Crystal & Symmetry & Case & Theory & Remark & Result & experimental value \\
\hline
GaAlAsSb(11-20) surface & #156 & 6.3 Å film & SevenNet-l3i5 (machine-learned potential) & - & surface energy per unit area 0.44 J m⁻² & - \\
In6P3As2Sb & #115 & - & DFT (PBEsol) & - & length of lattice vector a 4.284 Å; c 18.16 Å & - \\
MoWPt3Au3 & #107 & - & EAM (force field) & - & volume 16.6 Å^3/atom & - \\
lead fluoride(111) surface & #225 & 6.9 Å film & rSCAN & - & computed band gap 4.88 eV & bulk PbF2 (Fm-3m): band gap = 5.84 eV (298 K, reflectance) \\
TiSnS4 & P2/m & Nb substituting for Ti, 1 in 4 & optB88-vdW & doubtful: it includes the strain energy of another functional's geometry & ΔE_sub 0.70 eV & - \\
rock-salt CsF & Fm-3m & (110) surface, 12.6 Å film & RPBE & - & surface energy per unit area 0.29 J m⁻² & - \\
AlInPSb & Cm & - & PET-MAD-S 1.6 (machine-learned potential) & - & bulk modulus B 57 GPa & - \\
CuPt-ordered Ga2AsSb(11-20) surface & #160 & 10.4 Å film & DFT (PBEsol) & - & mean distance to the closest neighbouring atom 2.491 Å; geometric slab thickness excluding atomic radii 9.149 Å; minimum interatomic distance 2.423 Å & - \\
Cs3K9Zn2Se8 & #8 & - & DFT (PBE) & - & ΔEf -1.06 eV/atom & - \\
tetragonal lanthanum dicarbide(001) surface & #139 & 13.1 Å film & PBE+D3(BJ) & - & density of states within about 0.2 eV of the Fermi energy 0.332 states/eV per atom & - \\
Mg2GaAl3O8 & #12 & substitutional Na impurity at the Mg site (Na_{Mg}), 1 in 4 & PW91 & doubtful: it includes the strain energy of another functional's geometry & ΔE_sub 4.79 eV & - \\
silver thiophosphate(100) surface & #31 & 11.3 Å film & PBE+D3(BJ) & - & electron affinity (EA) 3.85 eV & - \\